- CaCuBi in Pnma, no. 62: SOGGA calculated band gap 0.0 eV
- InGaMgS4 in R3m: r²SCAN elastic constant C13 63.26 GPa, elastic constant C33 87.60 GPa, elastic constant C44 26.85 GPa, Poisson's ratio (Hill average) 0.386, longitudinal speed of sound in a polycrystal 5.154 km/s, transverse speed of sound in a polycrystal 2.224 km/s
- MnFe<sub>6</sub>Ge<sub>6</sub> in P6/mmm, no. 191, +2% uniaxial strain along [11-20], other dimensions held: PBEsol magnetic moment 0.9 μB/atom
- V<sub>7</sub>W<sub>5</sub> in Cmmm, no. 65: r²SCAN density of states within about 0.4 eV of the Fermi level 1.017 states/eV per atom
- MgTiO<sub>3</sub> in P4mm, no. 99: HSE06 calculated smallest direct gap 4.922 eV [experimental value: MgTiO3 (R-3): band gap 3.7 eV (298 K)]
- Na<sub>2</sub>AlH<sub>5</sub> in P4/mmm, no. 123, +3.6% biaxial strain in the (110) plane, other dimensions held: r2SCAN+rVV10 hole mass (harmonic mean over directions) 0.967 m_e, median energy of the optical transitions 7.380 eV, energy relative to the unstrained cell 7.068 meV/atom, mean in-plane stress, positive in tension 2.477 GPa
- C<sub>6</sub>H<sub>5</sub>FN<sub>2</sub> in P-1, no. 2: LDA volume 9 Å³/atom
- MoFe4Au in F-43m: r²SCAN (remark: doubtful) calculated band gap 0.0 eV
- MoIrSi in P-62m, no. 189: PBEsol volume 14 Å³/atom
- TlSe-type InGaSe<sub>2</sub>, started as I4cm: LDA (remark: doubtful: it includes the strain energy of another functional's geometry) formation energy -0.5 eV/atom
- FeNi5Al in P4/mmm: PET-OMat-S (machine-learned potential) (remark: not the ground state) shear modulus (Hill average) 62.22 GPa, Young's modulus (Hill average) 163.9 GPa, highest zone-centre vibration of the computed cell 397.4 cm⁻¹, Poisson's ratio (Hill average) 0.317, longitudinal speed of sound in a polycrystal 5.620 km/s, transverse speed of sound in a polycrystal 2.907 km/s
- Ba<sub>2</sub>SnAs<sub>2</sub> in Immm, no. 71: HSE06 calculated band gap 0.0 eV
- InAl<sub>2</sub>As<sub>3</sub> in Cm, no. 8, Cm order: MACE-MPA-0+D3(BJ) (machine-learned potential) longitudinal speed of sound in a polycrystal 5.059 km/s, transverse speed of sound in a polycrystal 2.536 km/s, elastic Debye temperature 291.7 K
- Mo<sub>3</sub>S<sub>4</sub> in R-3, no. 148: non-SCC DFTB+LJ (tight binding) (remark: doubtful: it relaxed to a cell whose proportions differ from the given one's by over 8%) volume 22 Å³/atom [experimental value: volume 18.99 Å³/atom (diffraction)]
- Nb<sub>6</sub>MoRh in Pmmm, no. 47: r²SCAN density 9.178 g/cm³, mean distance to the nearest neighbour 2.799 Å, lattice constant a 3.260 Å, lattice constant b 6.448 Å, lattice constant c 6.508 Å, mean distance from the Rh site to its 8 nearest neighbours 2.801 Å
- PSb<sub>2</sub>Te<sub>4</sub> in R-3m, no. 166: rVV10 density 5.974 g/cm³, mean distance to the nearest neighbour 3.018 Å, lattice constant a 4.399 Å, lattice constant c 39.06 Å, mean distance from the P site to its 6 nearest neighbours 2.961 Å
- HfTiAg in I4mm, no. 107: MACE-MPA-0 (machine-learned potential) volume 19 Å³/atom
- 21R-SiC, -2% uniaxial strain along [1-100]: PBEsol mean transverse strain 0.321 %
- MnFe in Cmmm, no. 65, +1.2% biaxial strain in the (010) plane: MEAM (force field) energy relative to the unstrained cell 1.175 meV/atom, mean in-plane stress, positive in tension 1.230 GPa
- CoAgInBi in Pmn2<sub>1</sub>, no. 31, -1.5% uniaxial strain along [100]: PET-OMat-S (machine-learned potential) volume 21 Å³/atom
- Cu4Al5 in P-1: r²SCAN density 5.298 g/cm³, mean distance to the nearest neighbour 2.545 Å, lattice constant a 4.675 Å, lattice constant b 4.682 Å, lattice constant c 6.851 Å, mean distance from the Cu site to its 12 nearest neighbours 2.672 Å
- CoIr3 in Pm-3m, -1.2% biaxial strain in the (001) plane: vdW-DF-C09 density of states within about 0.2 eV of the Fermi level 1.366 states/eV per atom, mean Fermi velocity 4.166 10⁵ m/s, energy relative to the unstrained cell 6.109 meV/atom, mean in-plane stress, positive in tension -6.603 GPa
- Hf<sub>4</sub>Se in Pm-3m, no. 221: HSE06 calculated band gap 0.0 eV
- MgBe<sub>3</sub>Ge<sub>4</sub>P<sub>8</sub> in C2, no. 5, -2.25% biaxial strain in the (001) plane: r²SCAN (remark: doubtful) electron effective mass 0.35 m_e
- BaSrZn2Sn2 in P-3m1, -0.8% biaxial strain in the (0001) plane: r²SCAN volume 30 Å³/atom
- chalcopyrite CuAlS<sub>2</sub>: HSE06 calculated band gap 3.2 eV [experimental value: band gap 3.49 eV (chalcopyrite, 300 K, direct, electroreflectance)]
- ZrNi<sub>2</sub>Si<sub>2</sub> in I4/mmm, no. 139, +2% biaxial strain in the (001) plane, other dimensions held: PBEsol density of states within about 0.2 eV of the Fermi level 0.573 states/eV per atom, energy relative to the unstrained cell 12.34 meV/atom, mean in-plane stress, positive in tension 7.110 GPa
- MoCr<sub>4</sub>In in F-43m, no. 216: PET-OMat-S (machine-learned potential) shear modulus (Hill average) 90.28 GPa, Young's modulus (Hill average) 236.2 GPa, elastic constant C11 312.0 GPa, elastic constant C12 151.3 GPa, elastic constant C44 97.62 GPa, Poisson's ratio (Hill average) 0.308
- TiFe2Al in P4/mmm: PBEsol density of states within about 0.2 eV of the Fermi level 1.146 states/eV per atom, mean Fermi velocity 1.990 10⁵ m/s, spin polarisation near the Fermi level -47.59 %, largest spin moment on one atom 0.339 μB
- Pt<sub>7</sub>Pd in Fm-3m, no. 225, at 12 GPa: optB86b-vdW density of states within about 0.2 eV of the Fermi level 1.783 states/eV per atom
- Mg<sub>3</sub>Cd<sub>3</sub>S<sub>4</sub>Se<sub>2</sub> in P3m1, no. 156: HSE06 electron effective mass 0.21 m_e
- LaLiGa in P63/mmc: MVS density of states within about 0.2 eV of the Fermi level 0.782 states/eV per atom